First-principles data

## LiCoO2 [P4/mmm]
DFT-PBE results
atomic volume: 8 Å³/atom
experiment: LiCoO2 (R-3m): volume = 8.06 Å³/atom (diffraction)

## ZnHfSi2O7 [C2]
DFT-PBEsol results
atomic volume: 11 Å³/atom

## cubic Cs3Sb [Fm-3m], under 1.5 GPa pressure
DFT-PBEsol results
atomic volume: 42 Å³/atom

## HgZn2Sn3P6 [P-4m2], +1% (110) biaxial strain
DFT-PBE results
atomic volume: 24 Å³/atom

## ZrTi2N3 [P-3m1]
PET-OMat-S (machine-learned potential) results
atomic volume: 10 Å³/atom

## MgSnO2 [Imma], under 2 GPa pressure
PET-MAD-S 1.6+D3(BJ) (machine-learned potential) results
atomic volume: 15 Å³/atom

## W4S7Se [P3m1], +1.6% uniaxial strain parallel to [1-100]
PET-OMat-S+D3(BJ) (machine-learned potential) results
atomic volume: 18 Å³/atom

## Sn4Se3S [Pm-3m], +2.4% biaxial strain in the (111) plane
SevenNet-0 (machine-learned potential) results
atomic volume: 27 Å³/atom

## Cs2PdC2 [P-3m1]
DFT-PBEsol results
atomic volume: 28 Å³/atom
experiment: volume = 29.02 Å³/atom (diffraction)

## AgAl [R-3m]
DFT-PBE results
atomic volume: 17 Å³/atom

## SnGe3 [P-4m2], +1% biaxial strain in the (110) plane
DFT-PBEsol results
atomic volume: 26 Å³/atom

## HfCl4 [P2/c]
PET-OMAD-S+D3(BJ) (machine-learned potential) results
atomic volume: 25 Å³/atom
experiment: volume = 27.35 Å³/atom (diffraction)

## La2FeAlO6 [P4/mmm], under 5 GPa pressure
CHGNet 0.3.0 (machine-learned potential) results
atomic volume: 11 Å³/atom

## Janus SnSSe
PBE+D3 results
atomic volume: 25 Å³/atom

## Cd2Hg2S3Se [P3m1]
DFT-PBE results
atomic volume: 27 Å³/atom

## FeO2 [Fd-3m]
DFT-PBE results
atomic volume: 11 Å³/atom
experiment: FeO2 (P1): volume = 14.21 Å³/atom (diffraction)